DFT results

rhombohedral barium metatitanate by HSE -> mean atomic volume 12.9 A^3/atom; vs experiment: volume = 12.84 Å³/atom (diffraction)
orthorhombic intermetallic LuSn$_2$ (0 0 1) (space group Cmcm), slab thickness = 10.6 Å by GGA-PBEsol -> surface formation energy 1.07 J/m^2
Ca2CoNiN2 (space group Pmmm) by OFR2 -> DOS near E$_F$ (about ±0.4 eV) 0.594 states/eV per atom
trigonal indium gallium aluminum phosphide InGa$_2$AlP$_4$ (11$\bar{2}$0) (space group P3m1), slab thickness = 3.9 Å by GGA-PBEsol -> valence band maximum below the vacuum level 5.81 eV
Ca8Pd5AuZn2 (space group Fmm2) by MACE-MPA-0 (machine-learned potential) -> bulk modulus B$_0$ 42 GPa
hexagonal zinc molybdenum oxide Zn$_2$Mo$_3$O$_8$ (space group P6$_3$mc), As replacing O (next to 2 Mo and 1 Zn), 1-in-16 replacement by r2SCAN+D3(BJ) (remark: doubtful: the reference from which the result counts may be unsound) -> substitution energy 5.50 eV
tetragonal ordered Hf$_{0.8}$Ti$_{0.2}$C (space group I4/m), Ta replacing Ti, 1-in-4 replacement by r2SCAN+SOC (remark: doubtful: it includes the strain energy of another functional's geometry) -> substitution energy -0.12 eV
cubic palladium nickel antimonide PdNiSb (space group F$\bar{4}$3m) by GGA-PBEsol -> elastic constant C$_{44}$ 14.84 GPa, Poisson's ratio ν$_H$ in the Hill approximation 0.440, longitudinal wave speed c$_L$ in a polycrystal 4.226 km/s, isotropic aggregate V$_S$ 1.385 km/s, elastic-constant Debye temperature T$_D$ 183.4 K